Simulation summary

Q: What does PW91 give for FeCoNi2Si8 (P4mm, no. 99)?
A: The density of states within about 0.4 eV of the Fermi level is 0.337 states/eV per atom.

Q: What does LAK give for TiWC2 (Pmm2, no. 25)?
A: The formation energy is -0.07 eV per atom.

Measurements on Mg2Pt (I4/mcm) find a formation enthalpy of -195.6 kJ/mol, or -0.6758 eV/atom (powder, 298 K, solution calorimetry in tin).
Q: What does r²SCAN+rVV10 give for Mg2Pt (P6_222, no. 180) (remark: doubtful: it includes the strain energy of another functional's geometry)?
A: The formation energy is -0.70 eV per atom.

In the lab, NaO4I (I41/a) shows a highest zone-centre phonon of 847.3 cm⁻¹ (powder, 293 K, Raman).
Q: What does PBEsol give for scheelite-type NaO4I (I4_1/a, no. 88) (remark: without LO-TO splitting)?
A: The highest zone-center phonon frequency is 812 cm⁻¹.

Task: estimate the LDA result for PtPdSi2 (Pmn2_1, no. 31) (+0.8% (001) biaxial strain).
Answer: calculated band gap 0.00 eV

Q: What does PBEsol give for Zr5C2N3 (R-3m) (on the lattice of Ti5C2N3)?
A: The mean distance to the nearest neighbour is 2.117 Å and the mean distance from the Zr site to its 6 nearest neighbours is 2.121 Å.

Task: estimate the HSE06@PBE result for ZrHfO4 (P-4m2) (+2% biaxial strain in the (001) plane, other dimensions held).
Answer: calculated band gap 5.96 eV

Task: estimate the GLLB-SC result for SnSi5C6 (Pm, no. 6) (+0.75% (001) biaxial strain).
Answer: calculated band gap 1.96 eV

In the lab, unstrained ZrAl3 (I4/mmm) shows a volume of 17.34 Å³/atom (diffraction).
Q: What does r²SCAN give for D023 ZrAl3 (+2% (001) biaxial strain)?
A: The volume is 17.8 Å³ per atom.

Task: estimate the LDA result for Mg2TiSiO6 (R3, no. 146).
Answer: mean electron effective mass 2.04 electron masses

In the lab, BaCu3O4 (Cmmm) shows a volume of 14.80 Å³/atom (diffraction).
Q: What does LDA give for BaCu3O4 (Cmmm, no. 65)?
A: The volume is 14.4 Å³ per atom.

Q: What does GW (G₀W₀@PBEsol) give for FeSeS (Pmn21) (+1.2% biaxial strain in the (100) plane)?
A: The calculated smallest direct gap is 1.010 eV.

Task: estimate the r²SCAN+rVV10 result for PbGa5P4 (R3m, no. 160).
Answer: density of states within about 0.2 eV of the Fermi level 0.088 states/eV per atom

Q: What does PBE give for SnSiO4 (Cmmm) (-1% uniaxial strain along [100])?
A: The volume is 10.2 Å³ per atom.

Q: What does EAM (force field) give for Co3Cu4Pt (P3m1)?
A: The lowest optical phonon at the zone centre (negative if imaginary) is 38.08 cm⁻¹.

Measurements on unstrained Al2O3 (R-3c) find a volume of 8.47 Å³/atom (diffraction).
Task: estimate the PBE result for corundum (Al2O3) (-2.4% (0001) biaxial strain).
Answer: volume 8.4 Å³ per atom

Q: What does PBEsol give for LaGaO3 (I4/mcm, no. 140)?
A: The energy relative to the Pm-3m structure is -45.01 meV/atom.

Task: estimate the PBE result for WMo (Cmmm) (-1% biaxial strain in the (010) plane).
Answer: density of states within about 0.2 eV of the Fermi level 0.533 states/eV per atom, mean Fermi velocity 7.520 10⁵ m/s, energy relative to the unstrained cell 4.889 meV/atom and mean in-plane stress, positive in tension -4.874 GPa

Task: estimate the PET-MAD-S 1.6+D3(BJ) (machine-learned potential) result for Cd3Hg2S3Se2 (R3m, no. 160) (-1.5% (0001) biaxial strain) (remark: without LO-TO splitting).
Answer: highest zone-center phonon frequency 295 cm⁻¹

Experiment gives unstrained BN (hexagonal, AA' stacking, P63/mmc) a highest zone-centre phonon of 1366 cm⁻¹ (Raman spectroscopy).
Q: What does PBE give for w-BN (-2.4% (0001) biaxial strain) (remark: without LO-TO splitting)?
A: The highest zone-center phonon frequency is 1144 cm⁻¹.

Task: estimate the r²SCAN+rVV10 result for wolframite NiWO4 (uniaxial [100] strain of +1%) (remark: not the ground state).
Answer: net magnetic moment 0.33 μB per atom

Task: estimate the PW91 result for Co3Au3Sn2 (P-6m2, no. 187) (-1.5% (0001) biaxial strain).
Answer: density of states within about 0.2 eV of the Fermi level 1.068 states/eV per atom, spin polarisation near the Fermi level -58.03 % and largest spin moment on one atom 1.123 μB

Q: What does PET-OMat-S (machine-learned potential) give for MgCdZn2O4 (Amm2, no. 38)?
A: The volume is 14.0 Å³ per atom.

Q: What does PET-OMAD-S+D3(BJ) (machine-learned potential) give for InGaAl2N4 (Cm, no. 8) (+1.6% (001) biaxial strain)?
A: The volume is 11.9 Å³ per atom.

Task: estimate the PET-OMAD-S (machine-learned potential) result for TiTaC2 (R-3m, no. 166).
Answer: formation energy -0.88 eV per atom

Task: estimate the PBEsol result for SrZrNi4P4 (C2/m, no. 12) (-0.5% (100) biaxial strain).
Answer: density of states within about 0.2 eV of the Fermi level 0.323 states/eV per atom, energy relative to the unstrained cell 0.519 meV/atom and mean in-plane stress, positive in tension -1.303 GPa

Task: estimate the PET-MAD-S 1.6 (machine-learned potential) result for Sc4In3N7 (R-3m) (R-3m order with 14% unlike pairs).
Answer: energy relative to the R-3m order with 29% unlike pairs -3.547 meV/atom

Q: What does MACE-MPA-0 (machine-learned potential) give for Co2RhPt (P3m1, no. 156)?
A: The bulk modulus is 223 GPa.

Task: estimate the PET-OMat-S (machine-learned potential) result for ordered Sn0.25Si0.75 (Fmm2, no. 42).
Answer: shear modulus (Hill average) 32.79 GPa and Young's modulus (Hill average) 83.90 GPa

Q: What does LDA give for Li2PbMgP2O8 (P-3, no. 147) (+1.6% [11-20] uniaxial strain, lateral dimensions fixed) (remark: doubtful)?
A: The mean electron effective mass is 0.71 electron masses.

Task: estimate the PBEsol result for y-Y2Si2O7.
Answer: mean electron effective mass 0.48 electron masses

Task: estimate the PET-OMat-S (machine-learned potential) result for RbZrBr3 (P6_3/mmc, no. 194) (+4.5% [1-100]/[11-20] shear strain) (remark: doubtful: the cells may differ in a second way, such as a distortion that only some of them made, so their differences needn't come from the stated change).
Answer: energy relative to the unstrained cell -6.897 meV/atom and shear stress 0.208 GPa